DFT results

Si7C in P-43m, -4.5% biaxial strain in the (001) plane, other dimensions held
functional: GFN1-xTB (tight binding)
calculated E_g: 0.0 eV

Ta2SrBaO6 in #44, with the lattice vectors of BaSrRu2O6
functional: PW91
calculated E_g: 0.0 eV

Cd3SeTe2 in I-4m2, at 4.5 GPa
functional: GLLB-SC
calculated E_g: 1.5 eV

MgZn3S4 in Pmm2
functional: DFT-LDA
calculated E_g: 2.5 eV
lab value: Zn0.75Mg0.25S (alloy, P63mc): band gap = 3.95 eV (film, 300 K, optical transmission)

Li2ScTaRh4 in R-3m
functional: rSCAN
calculated E_g: 0.0 eV

GaBiS2Te in #44
functional: DFT-LDA
calculated E_g: 0.9 eV

HgMg2SeTe2 in #119
functional: HSE06@PBE
calculated E_g: 1.6 eV

MnLi2SiO4 in #42
functional: GGA-PBE
calculated E_g: 2.1 eV

Nb2BAs in #194, with the lattice vectors of Nb2CAs
functional: GGA-PBE
calculated E_g: 0.0 eV

zinc-blende CdTe in #216
functional: GW (G0W0@PBE)
calculated E_g: 1.2 eV
lab value: band gap = 1.45 eV (298 K)

CoNiSi4 in P4/mmm, at 3 GPa
functional: revPBE
calculated E_g: 0.0 eV

Ca4Te3Se in #221
functional: GW (G0W0@PBE)
calculated E_g: 2.8 eV

Hf2LaKO6 in #123
functional: GGA-PBE
calculated E_g: 3.5 eV

HfNiPb in F-43m
functional: GW (G0W0@PBE)
calculated E_g: 0.9 eV

OsPAs in #31, pressurized to 2 GPa
functional: HSEsol
calculated E_g: 1.4 eV

Sn2K2CS in #156, +2.25% [1-100]/[0001] shear strain
functional: GGA-PBE
calculated E_g: 0.0 eV

GaLiO2 in #33, -1.5% axial strain in the [010] direction
functional: HSE06@PBE
calculated E_g: 5.1 eV
lab value: unstrained GaLiO2 (Pna21): band gap = 5.6 eV (powder, optical band gap)

Cu2ClBr in #156
functional: HSE06 hybrid DFT
calculated E_g: 2.2 eV

ZrHfAs4 in #31, (100)-plane biaxial strain: +1.5%
functional: DFT-LDA
calculated E_g: 0.0 eV

MgGeO3 in R32, +0.8% biaxial strain in the (11-20) plane
functional: HSE06@PBE
calculated E_g: 4.8 eV
lab value: unstrained MgGeO3 (Pbca): optical gap = 5.68 eV (polycrystal, 295 K, diffuse reflectance)

PtSnHf2S8 in #10, -1.6% axial strain in the [100] direction
functional: revPBE
calculated E_g: 0.7 eV

InGe2SbS5, free-standing 2D crystal
functional: HSE06@PBE
calculated E_g: 1.2 eV

AlGaCu2O4 in #164, (0001)-plane biaxial strain: -3%
functional: HSE06 hybrid DFT
calculated E_g: 3.0 eV
lab value: unstrained CuAl0.5Ga0.5O2 (alloy, R-3m): band gap = 2.84 eV (optical absorption)

bct Si in #139
functional: HSEsol
remark: doubtful: the step to a band edge, which was taken from another method's bands, may not hold here
calculated E_g: 0.7 eV
lab value: Si (cubic, Fd-3m): band gap = 1.12 eV (298 K)